DFT results

lutetium indium selenide (LuInSe₂) (R3m), (0001) in-plane biaxial strain of +1% / HSE06 / strain normal to the (0001) plane: -0.575 %
PdIn (Pm-3m), +0.75% uniaxial strain along [111] / r²SCAN / lattice constant a: 3.269 Å / density: 10.51 g/cm³ / mean distance to the nearest neighbour: 2.825 Å / shortest distance from In to its first shell of neighbours: 2.825 Å / longest distance from In to its first shell of neighbours: 2.850 Å / mean transverse strain: -0.255 % [expt.: unstrained PdIn (CsCl type, Pm-3m): a = 3.246 Å]
galena (PbS), [110]–[001] shear strain: +4.5% / r²SCAN+rVV10 / mean distance to the nearest neighbour: 2.971 Å / shortest distance from Pb to its first shell of neighbours: 2.971 Å / longest distance from Pb to its first shell of neighbours: 2.971 Å
ScGaSe2O6F2 (Pm) / r²SCAN / energy of formation: -1.98 eV per atom
Li-Tl compound Li₃Tl (Fm3̄m), pressurized to 4.5 GPa / SCAN / density of states within about 0.2 eV of the Fermi level: 0.332 states/eV per atom / mean Fermi velocity: 9.558 10⁵ m/s
barium aluminum bismuth antimonide (Ba₂Al₆BiSb) (Amm2) / HSE06 / computed band gap: 0.00 eV
NaBiSeTe (R3m) / LDA / energy of formation: -0.62 eV per atom
L12 Pt3Sn (Pm-3m) / PBEsol / energy of formation: -0.40 eV per atom [expt.: formation enthalpy -200 kJ/mol, or -0.52 eV per atom (give or take 0.022, at 298 K, by direct calorimetry)]
YPdP (P63/mmc), +3% biaxial strain in the (0001) plane / WC / computed band gap: 0.00 eV
Ti2NiAg (P4mm) / PBEsol / density of states within about 0.2 eV of the Fermi level: 0.626 states/eV per atom / mean Fermi velocity: 3.240 10⁵ m/s / shear modulus (Hill average): 58.63 GPa / Young's modulus (Hill average): 154.8 GPa / elastic constant C11: 201.0 GPa / elastic constant C12: 115.4 GPa
PbZnSnTe3 (Imm2) / LDA (remark: without LO-TO splitting) / top optical phonon: 126 cm⁻¹
calcium silver antimonide (CaAgSb) (F4̄3m) / PBEsol / energy of formation: -0.67 eV per atom